Simulation summary

## Sc4In3N7 (C2/m, #12), -2% strain applied along the [010] axis
DFT-PBE results
harmonic mean of the directional hole effective masses: 0.490 m0
strain energy Es: 3.802 meV/atom
uniaxial stress (tension positive): -5.161 GPa

## Ca2ZnN2 (I4/mmm, #139), +2.4% strain applied along the [110] axis
DFT-PBE results
unit-cell parameter a: 3.629 Å
length of lattice vector c: 12.54 Å
mass density: 3.490 g cm⁻³
mean NN distance: 2.056 Å
shortest bond length from Ca to its first coordination sphere: 2.383 Å
distance from Ca to its farthest first-shell neighbor: 2.612 Å
measured: unstrained Ca2ZnN2 (I4/mmm): a = 3.583, c = 12.658 Å (diffraction)

## ordered CdS0.5Te0.5 (P3m1, #156), ε = +1% along [11-20], all other strain components zero
hybrid DFT (HSE06) results
calculated smallest valence-to-conduction band gap at the same k-point: 0.856 eV

## Th3Si2 (P4/mbm, #127), (100) biaxial strain, ε = -1%
DFT-PBEsol results
atomic volume: 24.4 Å3/atom
measured: unstrained Th3Si2 (P4/mbm): volume = 25.50 Å³/atom (diffraction)